First-principles data

Sn3Se5S, sheet by revTPSS (remark: doubtful) → ionisation energy 6.3 eV
In$_4$Se$_3$S, nanosheet by SCAN (remark: doubtful) → ionisation energy 6.2 eV
zinc-blende CdS (F-43m) by rVV10 → cell volume per atom 26 Å³ per atom; vs measured: volume = 24.81 Å³/atom (diffraction)
Zn$_7$S$_4$Se$_3$ (R3m) by PBEsol → effective mass of electrons 0.13 m₀
Sc8InGaAl2N12 (P-1), -4.5% biaxial strain parallel to (001), zero out-of-plane strain by r2SCAN → energy relative to the unstrained structure 85.65 meV atom⁻¹, ⟨σ$_∥$⟩ (tension positive) -31.09 GPa
Au$_2$Cu$_2$InSn (I4mm), +3.38% shear, axes [110] and [001] by r2SCAN → theoretical energy gap 0.0 eV
Ta2NbMoP4 (P3m1, no. 156), +4.5% biaxial strain parallel to (0001) by r2SCAN → electronic DOS in a window of about ±0.2 eV centered on the Fermi energy 0.263 states/eV per atom, energy relative to the unstrained structure 55.93 meV atom⁻¹, ⟨σ$_∥$⟩ (tension positive) 12.32 GPa
Sn$_3$SiGe$_4$ (P3m1), -1.5% (11$\bar{2}$0) biaxial strain by r2SCAN (remark: without LO-TO splitting) → ω$_{max}$(Γ) 377 cm^-1
NbGe$_3$ (Pm$\bar{3}$n) by PBE → cell volume per atom 17 Å³ per atom
bcc Ag by PBE → electronic DOS in a window of about ±0.2 eV centered on the Fermi energy 0.289 states/eV per atom, average Fermi velocity 13.66 10⁵ m/s, elastic modulus C$_{11}$ 83.09 GPa, elastic modulus C$_{12}$ 92.09 GPa, elastic modulus C$_{44}$ 53.13 GPa
AlBN$_2$ (P$\bar{6}$m2), at a pressure of 4 GPa by PBEsol0 → theoretical minimum direct band gap 3.905 eV
Ga$_4$PSb$_3$ (Pmm2) by PBEsol → arithmetic mean of the Voigt and Reuss shear moduli 34.21 GPa, E$_{VRH}$ 85.55 GPa, polycrystalline Poisson's ratio ν (Hill average) 0.250, estimated Vickers hardness (empirical correlation) 5.166 GPa, polycrystalline longitudinal elastic wave velocity v$_l$ 4.382 km s⁻¹, transverse elastic wave velocity in the polycrystal 2.529 km s⁻¹
AlB$_2$N$_3$ (P6$_3$mc), +1% (0001) biaxial strain by PET-MAD-S 1.6 (machine-learned potential) → energy relative to the unstrained structure 3.244 meV atom⁻¹, ⟨σ$_∥$⟩ (tension positive) 6.875 GPa
alpha-Ge$_3$N$_4$ by PET-OMat-S (machine-learned potential) → cell volume per atom 13 Å³ per atom
Na$_2$AuP (Cmcm) by PET-MAD-S 1.6 (machine-learned potential) (remark: without LO-TO splitting) → ω$_{max}$(Γ) 345 cm^-1
1T-SnSSe, at a pressure of 1 GPa by PBE+D3(BJ) (remark: doubtful) → ε$_s$ 19